Simulation summary

HfVSnS<sub>6</sub> [Cm], two-dimensional (2D) nanosheet, 2 layers by DFT-LDA => maximum atom-resolved spin moment 0.920 μB
TaNb<sub>2</sub>Mo<sub>5</sub>(100) surface [I4/mmm], 9.0 Å film by hybrid DFT (HSE06) => work function φ 4.50 eV
Ti<sub>3</sub>Nb<sub>3</sub>GeSi<sub>2</sub>, slab model of the (10-10) surface, about 12 Å thick (on the ordered crystal's own axes) by DFT (r2SCAN) => work function φ 4.21 eV
tetragonal Cs2US4 [I4/mmm], substitutional Nb on the U site, sublattice concentration 1/5 by hybrid DFT (HSE06) (remark: doubtful) => total spin magnetic moment of the cell 1 μB
BeZn<sub>4</sub>S<sub>5</sub>(100) surface [I-4m2], 7.4 Å film by DFT (r2SCAN) (remark: doubtful: it includes the strain energy of another functional's geometry) => surface energy per unit area 0.55 J m⁻²
Ta<sub>2</sub>MoPt [P4/mmm] by HSEsol => D(E) averaged from about 0.4 eV below to about 0.4 eV above E<sub>F</sub> 0.621 states/eV per atom
CoNiAs [Pnma] by DFT (r2SCAN) => cell volume per atom 12.0 Å³/atom
YPt<sub>2</sub>Pd<sub>3</sub> [C2/m], Zn<sub>Pt</sub> (next to 6 Pd and 6 Pt), 1 in 12 by PET-OMat-S (machine-learned potential) => ΔE<sub>sub</sub> -0.57 eV
AgNi<sub>2</sub>GaF<sub>8</sub>(010) surface [Cmmm], 10.1 Å film by HISS (remark: doubtful: it includes the strain energy of another functional's geometry) => surface energy per unit area 0.30 J m⁻²
Zr<sub>6</sub>AlGaP [P-6] by AM05 (remark: doubtful: it includes the strain energy of another functional's geometry) => formation energy -0.70 eV atom⁻¹
MgAuSb [I-4m2], under -2% of biaxial strain in the (001) plane by DFT (r2SCAN) => D(E) averaged from about 0.4 eV below to about 0.4 eV above E<sub>F</sub> 0.136 states/eV per atom
ordered In<sub>0.8</sub>Ga<sub>0.2</sub>N [R3m], V<sub>N</sub> (q = 0) (site 1 of 5), 30-atom cell, from the pure elements by hybrid DFT (HSE06) (remark: doubtful: it includes the strain energy of another functional's geometry) => E<sub>f</sub> 1.87 eV
Ge<sub>2</sub>SbS<sub>3</sub> [P-1], Te<sub>Sb</sub>, 1 in 6 by PET-MAD-S 1.6 (machine-learned potential) (remark: doubtful: it includes the strain energy of another functional's geometry) => ΔE<sub>sub</sub> 0.55 eV
rhombohedral LaFeO<sub>3</sub> by DFT (r2SCAN) => D(E) averaged from about 0.4 eV below to about 0.4 eV above E<sub>F</sub> 0.188 states/eV per atom, spin polarisation of the electronic states near the Fermi level -29.57 %, maximum atom-resolved spin moment 4.040 μB; vs lab value: LaFeO3 (Pnma): ordered moment = 3.77 μB (powder, for Fe, time-of-flight neutron diffraction)
Mg<sub>2</sub>PtPd<sub>3</sub>(100) surface [Cmmm], 6.0 Å film by optB88-vdW => calculated energy gap 0.00 eV
ordered Hf<sub>1.5</sub>Zr<sub>0.5</sub>CN [R3m], B<sub>C</sub> (next to 3 Hf and 3 Zr), 1 in 8 by DFT (r2SCAN) => D(E) averaged from about 0.4 eV below to about 0.4 eV above E<sub>F</sub> 0.215 states/eV per atom
SrCaPtAl(11-20) surface [R3m], 10.8 Å film by TM => D(E) averaged from about 0.2 eV below to about 0.2 eV above E<sub>F</sub> 0.809 states/eV per atom
Mg<sub>3</sub>MoN<sub>4</sub> [C2/m] by DD-r²SCANH => calculated largest energy gap near the Fermi level 3.244 eV, calculated highest occupied to lowest unoccupied eigenvalue gap 3.244 eV
Ba<sub>3</sub>LaAu<sub>4</sub> [P4/mmm], Ag<sub>Au</sub> (8-fold site), 1 in 16 by DFT (r2SCAN) => D(E) averaged from about 0.4 eV below to about 0.4 eV above E<sub>F</sub> 0.736 states/eV per atom
Ir5Co4 [I4/mmm] by r²SCAN+rVV10 (remark: not the ground state) => net spin moment 1.00 Bohr magnetons per atom
KIrF<sub>6</sub>(11-20) surface [R-3m], 3.8 Å film by HISS => E<sub>vac</sub> − E<sub>CBM</sub> 6.26 eV
Sc7TaAg4Zn4 [I4/mmm], middle pair by BEEF-vdW => D(E) averaged from about 0.4 eV below to about 0.4 eV above E<sub>F</sub> 0.929 states/eV per atom
Ni2Se3S [C2/m] by r²SCAN+D3(BJ) => cell volume per atom 17.3 Å³/atom
TiPt<sub>4</sub>Se<sub>8</sub>Te<sub>2</sub> [P3m1], Cu<sub>i</sub> (q = 0), 45-atom cell by HSE06+D3(BJ) => total spin magnetic moment of the cell 0.999 μB, maximum atom-resolved spin moment 0.381 μB